Calculations on Cu₂CdGeSe₂Te₂ in No. 5 with HSE06 yield an atomic volume of 26.0 A^3/atom.

With r²SCAN, we obtain for Be8HfSc3 in Fmmm a mean density of states in a window of roughly ±0.4 eV centred on EF of 0.586 states/eV per atom.

Calculations on Mg3Pt2In2 in R-3m with optPBE-vdW yield a formation energy per atom of -0.56 eV/atom.

With PBEsol+DMFT, we obtain for CrV₂S₄ in No. 2 a max. long-lived d moment (PM state) of 2.768 μ_B and a maximum instantaneous local moment of a d shell of 3.091 μ_B.

Calculations on TaSe2 in Fmm2 with r²SCAN+D3(BJ)-ATM yield an atomic volume of 22.6 A^3/atom. In the lab, TaSe2 (P63/mmc) shows a volume of 21.67 Å³/atom (diffraction).

With r²SCAN, we obtain for V₃Hf₄Ga in No. 47 (remark: doubtful) an atomic volume of 18.6 A^3/atom.

With SevenNet-l3i5 (machine-learned potential), we obtain for Mo3Si4C7 in R3m (at 2.5 GPa) an atomic volume of 11.4 A^3/atom.

Calculations on BaRh₃Zn₂ in No. 191 (-3.6% (0001) biaxial strain, out-of-plane dimension fixed) with OFR2 (remark: doubtful: the average over energy may be far from the value at the Fermi level itself, and can even change the other way) yield a mean density of states in a window of roughly ±0.2 eV centred on EF of 1.005 states/eV per atom.

Calculations on TeAsCl in No. 156 with r²SCAN+D3(BJ) yield a VRH shear modulus G of 19.76 GPa, a Young's modulus E in the Hill approximation of 49.11 GPa, a C11 of 84.17 GPa, a C12 of 20.07 GPa and a C13 of 16.01 GPa.

With r²SCAN, we obtain for Mo₄RhPt in No. 216 (lattice fixed to that of Cr₄RhPt) a calculated energy band gap of 0.00 eV.

With PBEsol, we obtain for Gd₂S₂Te in No. 164 (lattice fixed to that of Ac₂S₂Te) a mean nearest-neighbour (NN) spacing of 2.943 Å and an average distance from the Gd site to its 4 nearest neighbors of 2.849 Å.

With PBEsol, we obtain for GaAlPAs in No. 25 (+2.25% (100) biaxial strain, out-of-plane dimension fixed) a calculated min. direct gap of 1.123 eV.

Calculations on Pt3SSe2Te3 in P3m1 with SCAN (remark: doubtful: it includes the strain energy of another functional's geometry) yield a formation energy per atom of -0.47 eV/atom.

Calculations on montroydite (HgO) (biaxially strained by -1.6% in the (010) plane) with LMBJ (remark: doubtful) yield a hole effective mass (harmonic mean over directions) of 1.568 mₑ.

With r²SCAN, we obtain for YPt2Sn in P63/mmc an atomic volume of 20.2 A^3/atom.

Calculations on VSi₂C₃ in No. 36 (44% unlike-species pairs, Cmc21 ordering) with r²SCAN+rVV10 yield a net magnetization of 0.17 μB/atom.